crystal	symmetry	theory	mean atomic volume [Å3/atom]	experiment
Sr2Pd3Zn5	Ibam	r2SCAN	19.9	-
YPd3O6	Cmmm	r2SCAN	12.0	-
RbLiZnO₂	I-4m2	r2SCAN	14.0	-
YNi₅P₃	Cmcm	r2SCAN	12.9	-
MgPdZn11	C2/m	r2SCAN	15.0	-
MnCo2	C2/m	r2SCAN	11.8	-
AgAuZn6	R-3	r2SCAN	15.1	-
KGd(SO₄)₂·H₂O	P2₁/c	r2SCAN	12.7	-
Y2AlGe	Amm2	r2SCAN	23.8	-
Pt5AgAs	P4/mmm	r2SCAN	16.2	-
monoclinic HfF₄	-	r2SCAN	12.0	volume 11.89 Å³/atom (diffraction)
KCeZnSe₃	Cmcm	r2SCAN+rVV10	28.5	-
C16H14Cu2I2N4S2	P21/c	r2SCAN+rVV10	11.6	-
Ca₅(AsO₄)₃(O₂)	P6₃/m	r2SCAN	13.1	-
KGaH₂	Cmcm	r2SCAN	18.0	-
Ba₂Zn₁₅Al₂	R-3m	r2SCAN	17.5	-